- Na2ThAg2Se4 (001) surface in C2/m, monoclinic, 13.9 Å film: DFT-HSE06 computed E_g^dir 2.154 eV
- YZnAsO (11-20) surface in R-3m, rhombohedral, 7.8 Å film: r2SCAN+D3(BJ)-ATM computed E_g^dir 1.525 eV [expt.: bulk YZnAsO (P4/nmm): band gap 1.9 eV (optical)]
- CsK2CdF5 (100) surface in Immm, orthorhombic, 8.7 Å film: HSEsol computed E_g^dir 6.006 eV
- NaBH3 in P-1, triclinic: HISS computed E_g^dir 6.568 eV